Computed values

## Ge2Si (C2/m, no. 12), +1% biaxial strain parallel to (010)
Tersoff (force field) results
volume: 22 Å³ per atom

## ordered Ta0.2Nb0.8N (Cm, no. 8), -1% [001] uniaxial strain
PBE results
density of states within about 0.2 eV of the Fermi level: 0.101 states/eV per atom

## Cs2Pb2Br3I3 (Pmmm)
PBEsol results
remark: without LO-TO splitting
highest zone-center phonon frequency: 117 cm⁻¹

## In2MoO6 (P-31m, no. 162)
PET-OMat-S (machine-learned potential) results
bulk modulus: 176 GPa

## In2GaAs2Sb (Cm, no. 8), +1.6% biaxial strain parallel to (100)
PBEsol results
energy relative to the unstrained cell: 4.589 meV/atom
mean in-plane stress, positive in tension: 1.623 GPa

## NaAuO2 (P-1, no. 2), keeping the NaMnO2 lattice
r²SCAN results
mean electron effective mass: 0.69 electron masses

## YCrO3 (Pnma), +2% biaxial strain in the (100) plane, other dimensions held
PBE results
remark: not the ground state
hole mass (harmonic mean over directions): 2.626 m_e
largest spin moment on one atom: 2.782 μB
energy relative to the unstrained cell: 10.35 meV/atom
mean in-plane stress, positive in tension: 7.456 GPa
observed: unstrained YCrO3 (Pnma): ordered moment = 2.96 μB (for Cr, 4.2 K)

## HfTi3CN (Amm2, no. 38), -2% [100] uniaxial strain
PBEsol results
lattice constant a: 3.056 Å
lattice constant b: 7.006 Å
lattice constant c: 7.324 Å
density: 7.373 g/cm³
mean distance to the nearest neighbour: 2.096 Å
shortest distance from C to its first shell of neighbours: 2.076 Å

## cubic perovskite KPbBr3 (Pm-3m)
PBEsol results
mean electron effective mass: 0.18 electron masses

## tetragonal WSi2 (I4/mmm), -2.4% biaxial strain in the (001) plane
PBEsol results
remark: doubtful: differences from other cells or methods may come from unequal k-meshes, smearings or other settings; without LO-TO splitting
highest zone-center phonon frequency: 443 cm⁻¹
observed: WSi2 (I4/mmm): highest zone-centre phonon = 450 cm⁻¹ (film, Raman scattering)

## ordered Na0.5Li0.5S (P3m1, no. 156)
PBEsol results
remark: doubtful: the differences between the cells may be largely numerical noise or rounding
mean electron effective mass: 0.50 electron masses

## Ti3Mo5N8 (Pmm2, no. 25), +1.5% [001] uniaxial strain
r²SCAN results
longest distance from Ti to its first shell of neighbours: 2.213 Å
mean transverse strain: -0.325 %

## Na2VNbO6 (Fm-3m, no. 225)
rSCAN results
remark: doubtful
mean electron effective mass: 0.42 electron masses

## black As
vdW-DF-cx results
lowest optical phonon at the zone centre (negative if imaginary): 38.24 cm⁻¹

## HgZn2STe2 (P3m1, no. 156)
Stillinger-Weber (force field) results
lowest optical phonon at the zone centre (negative if imaginary): 41.86 cm⁻¹

## ordered Hf0.5Ti0.5O2 (P-4m2, no. 115), at 6 GPa
HSE06 results
theoretical smallest direct gap: 4.037 eV

## TiAs (Fm-3m), -3% biaxial strain in the (001) plane
PBE results
remark: without LO-TO splitting
highest zone-center phonon frequency: 314 cm⁻¹

## BaMnPBi (I4/mmm, no. 139)
PBE+U results
largest spin moment on one atom: 4.295 μB

## Fe2Co3Ag3 (P4mm), -1.2% uniaxial strain along [100]
SevenNet-0 (machine-learned potential) results
energy relative to the unstrained cell: 0.344 meV/atom
uniaxial stress, positive in tension: -0.648 GPa

## 51R-SiC
LDA results
remark: doubtful: it includes the strain energy of another functional's geometry
formation energy: -0.3 eV per atom
observed: SiC (phase not stated): formation enthalpy = -65.3 kJ/mol, or -0.338 eV/atom (298 K, marked uncertain)

## HfZrSeS3O2, atomically thin sheet, +1% equibiaxial in-plane strain
HSEsol results
remark: doubtful
electron affinity: 3.6 eV

## CoBN2 (P-6m2, no. 187)
rev-vdW-DF2 results
formation energy: 0.1 eV per atom

## Ti3SSe5, sheet
LDA results
work function: 5.6 eV

## ordered GeTe0.5Se0.5, atomically thin sheet, uniaxial Δa/a_0 = +1%, with a the shortest lattice vector
PBE results
mean electron effective mass: 0.12 electron masses